DFT results

DFT (PBEsol) run on alpha-quartz germanium dioxide (P3221) finished: V/N = 14 Å³/atom [expt.: volume 13.54 Å³/atom (298 K, diffraction)]
DFT (PBEsol) run on PtNiGeSi (Pmm2), (110) surface, d_slab = 4.7 Å finished: density of states N(E) averaged over approximately E_F ± 0.2 eV = 0.294 states/eV per atom